Simulation summary

According to PET-MAD-S 1.6 (machine-learned potential), ScWN₃ (Pmc2₁, orthorhombic) has a K0 of 170 GPa.
At the BLYP level, Cr3Si-type V₃Ge (under uniaxial strain of +0.5% in the [110] direction) shows a N(E) within ~0.2 eV of EF of 1.599 states/eV per atom.
At the hybrid DFT (HSE06) level, Ba₅BiSbO₂ (Cm, monoclinic) shows a formation energy per atom of -1.78 eV per atom.
According to HSE06+D3, C₈H₆N₂O₂S₄ (P1̄, triclinic) (3 GPa) has a volume per atom of 10.8 Å³/atom. Measurements on C8H6N2O2S4 (P-1) at ambient pressure find a volume of 12.81 Å³/atom (298 K, diffraction).
According to DFT (LDA), PbVS₃ (Cmc2₁, orthorhombic) ((001)-layered antiferromagnetic order) (remark: doubtful: the gap is so narrow that the bands may be crossed or inverted) has a calculated Eg of 0.09 eV.
At the DFT (r2SCAN) level, Pd₈Ga₂Bi (C2/m, monoclinic) shows a calculated density of 11.42 g/cm^3, an average nearest-neighbour interatomic distance of 2.543 Å, a lattice parameter a of 14.37 Å, a b lattice parameter of 4.000 Å, a c-axis length of 6.447 Å and a lattice angle β of the conventional cell of 109.7 degrees.
According to hybrid DFT (HSE06), Ni₇PtSn₈ (P3̄m1, trigonal) (under uniaxial strain of -2.25% in the [11̄00] direction) has a volume per atom of 17.2 Å³/atom.
According to DFT (PBEsol), Sr₂IrO₄ (P4/mmm, tetragonal) (remark: doubtful: the gap is so narrow that the bands may be inverted) has an electron effective mass m* of 7.96 mₑ.
According to DFT (PBEsol), V7Ni (Im-3m) has a K0 of 205 GPa.
At the r2SCAN+rVV10 level, CoSe₂ (C2/m, monoclinic) (9 GPa) shows a volume per atom of 15.7 Å³/atom. Measurements on CoSe2 (Pa-3) at ambient pressure find a volume of 16.76 Å³/atom (diffraction).
According to hybrid DFT (HSE06), GdNbS₄ (C2/c, monoclinic) has a calculated Eg of 0.72 eV.
At the DFT (PBEsol) level, AgTeS₂ (Pmn2₁, orthorhombic) (2 GPa) shows a volume per atom of 21.8 Å³/atom.
According to PET-MAD-S 1.6 (machine-learned potential), 4H-ZnS (+0.5% isotropic strain within the (112̄0) plane) has a total energy per atom referenced to zero strain of 0.444 meV/atom and a half-trace of the in-plane stress tensor (compression negative) of 0.700 GPa.
At the DFT (PBEsol) level, Cs₂K₄I₅Br (Amm2, orthorhombic) (sheared by +3.6% between the [001] and [010] axes) shows a calculated lowest direct band-gap energy E_dir of 3.758 eV.
At the AM05 level, ScAgGa (P6̄m2, hexagonal) shows a spectral reflectance at 589 nm of 48.18 %, a real refractive index (589 nm) of 2.221, an Im(ñ) at 589 nm of 2.602, a real refractive index (193 nm) of 1.091 and an Im(ñ) at 193 nm of 2.009.
According to SevenNet-l3i5 (machine-learned potential), TiAu₂In (P4/mmm, tetragonal) (remark: doubtful: it relaxed to a cell whose proportions differ from the given one's by over 8%) has a Hill-averaged shear modulus GH of 14.65 GPa, an E_Hill of 42.13 GPa, an elastic tensor component C11 of 124.7 GPa, an elastic tensor component C12 of 110.0 GPa, an elastic tensor component C13 of 100.3 GPa and an elastic tensor component C33 of 150.2 GPa.
At the optB86b-vdW level, Zr₂FeAl₃ (P6₃/mmc, hexagonal) (remark: not the ground state; doubtful) shows a net magnetization of 0.10 μ_B/atom.
At the MACE-MPA-0 (machine-learned potential) level, Sc₄ZrS (C2/c, monoclinic) shows a Hill-averaged shear modulus GH of 29.62 GPa, an E_Hill of 77.10 GPa, a Poisson's ratio νH in the Hill approximation of 0.301, an aggregate compressional wave velocity VP of 5.351 km s⁻¹, a polycrystalline transverse sound velocity of 2.854 km s⁻¹ and a Debye temperature from elastic wave velocities of 333.5 K.
According to DFT (r2SCAN), Mg₃Y₄Sn (R3̄m, rhombohedral) (under uniaxial strain of -2.4% in the [112̄0] direction) has a calculated Eg of 0.00 eV.
At the rVV10 level, C₁₀H₁₀Br₄ (P2₁/c, monoclinic) (4 GPa) shows a softest optical mode frequency at q = 0 (negative if unstable) of 38.56 cm⁻¹.
At the PBEsol+DMFT level, Cu₂Co₂TeO₆ (C2/m, monoclinic) shows a largest long-lived d-shell local moment in the paramagnetic state of 2.875 μB and a highest instantaneous on-site magnetic moment of the d electrons of 2.900 μB.
According to SevenNet-0+D3(BJ) (machine-learned potential), Ba₃Pb₂Nb₄O₁₅ (P3m1, trigonal) has a formation energy per atom of -2.59 eV per atom.
According to PET-OMat-S (machine-learned potential), Rh₅TlAl₄ (P4/mmm, tetragonal) has a Hill-averaged shear modulus GH of 62.60 GPa, an E_Hill of 166.8 GPa, an elastic tensor component C11 of 289.7 GPa, an elastic tensor component C12 of 100.1 GPa, an elastic tensor component C13 of 108.3 GPa and an elastic tensor component C33 of 277.5 GPa.
At the rev-vdW-DF2 level, Ag₂PtF₆ (P3̄m1, trigonal) shows an electron effective mass m* of 1.25 mₑ.